Calculated properties

DFT (PBEsol) gives Mo (space group Im3̄m) a calculated band gap of 0.00 eV. Experimentally, it has a band gap of 0 eV (a metal, no gap). optB86b-vdW predicts that Ta5Cr2 (space group R-3m) has a calculated band gap of 0.00 eV.